First-principles data

Se₃As₂S₁₁ (P1̄), +1.6% uniaxial strain along [001] by HSE06@PBE -> computed E_gap 1.57 eV
cubic perovskite lead metastannate by r²SCAN -> computed E_gap 2.22 eV; vs experimental value: PbSnO3 (Fd-3m): band gap = 2.8 eV (powder, UV-vis diffuse reflectance)
In₂GaAlN₄ (P3m1) by GW (G₀W₀@PBE) -> computed E_gap 1.11 eV
W₂Mo (P3̄m1), +1.5% biaxial strain in the (0001) plane by AM05 -> computed E_gap 0.00 eV
zinc-blende tin carbide by GW (G₀W₀@LDA) -> computed E_gap 1.40 eV
hafnium silicate (F4̄3m) by RPBE -> computed E_gap 4.72 eV; vs experimental value: HfSiO4 (amorphous): band gap = 6.0 eV
InZnBiS₄ (I4̄), at 0.5 GPa by PBE+D3(BJ) -> computed E_gap 1.43 eV
Ba₂TiTaO₆ (P4/mmm), -3% biaxial strain in the (110) plane by PBEsol -> computed E_gap 0.00 eV
orthorhombic calcium titanate by r2SCAN0 -> computed E_gap 4.96 eV; vs experimental value: band gap = 3.62 eV (orthorhombic perovskite, powder, 300 K, UV-vis diffuse reflectance)
PZT 50/50 (P4/mmm) by HSE03 -> computed E_gap 3.12 eV
Sn₂Ge₃SiN₈ (Cm) by r²SCAN -> computed E_gap 1.61 eV
ZnPtF₆ (R3̄), -0.5% uniaxial strain along [11-20] by HSE06@PBE -> computed E_gap 4.34 eV
SnGeSi₂O₈ (Immm), at 9 GPa by HSE06@PBE -> computed E_gap 4.88 eV
Fe₂PdNi (P4/mmm), -1.5% biaxial strain in the (001) plane by vdW-DF-C09 -> computed E_gap 0.00 eV
Cu₂ClF (P4/mmm) by r2SCAN+rVV10 -> computed E_gap 0.15 eV
CrCuSeTe (P3m1) by PBEsol -> computed E_gap 0.00 eV
Pb₂SnTiO₆ (Fm3̄m), at 3 GPa by PBEsol+SOC -> computed E_gap 2.31 eV
GeSiO₄ (C2), +3% biaxial strain in the (010) plane by GLLB-SC -> computed E_gap 6.33 eV
Ru₂NiSi₆ (P3̄m1) by LAK -> computed E_gap 0.00 eV
periclase (magnesium oxide) by HSE06 -> computed E_gap 6.20 eV; vs experimental value: band gap = 7.7 eV (direct, optical)
NaAg₂PS₄ (I4̄2m) by PBE -> computed E_gap 1.69 eV
In₃Ga₂Sb₅ (R3m), -3% biaxial strain in the (0001) plane, other dimensions held by LDA -> computed E_gap 0.00 eV
δ-molybdenum mononitride (P6₃mc), +1.5% uniaxial strain along [0001] by LDA -> computed E_gap 0.00 eV; vs experimental value: unstrained MoN (P63mc): band gap = 0 eV (a metal, no gap)
platinum dioxide, 2D form by HSE06 -> computed E_gap 3.30 eV
Mg₂TeS (P4̄m2) by HSE06 -> computed E_gap 2.53 eV
In₂AuSb₃ (Imm2) by HSE06+D3(BJ)-ATM -> computed E_gap 0.00 eV
AlBAs₂, 2D form by HSE06@PBE -> computed E_gap 2.20 eV
hexagonal perovskite cesium magnesium chloride, -3.6% biaxial strain in the (0001) plane, other dimensions held by HSE06@PBE -> computed E_gap 6.68 eV; vs experimental value: unstrained CsMgCl3 (P63/mmc): band gap = 8.5 eV
HfZr₃N₄ (Cmmm) by LDA -> computed E_gap 0.00 eV
Ga₂PSb (P4̄m2), +3% biaxial strain in the (001) plane, other dimensions held by PBEsol -> computed E_gap 0.00 eV
GeSnSi4N8 (P1), -1.2% uniaxial strain along [100] by vdW-DF-C09 -> computed E_gap 2.89 eV
Ba₂ZrHfO₆ (Fm3̄m), on the lattice of Ba2ZrTiO6 by PBEsol -> computed E_gap 3.40 eV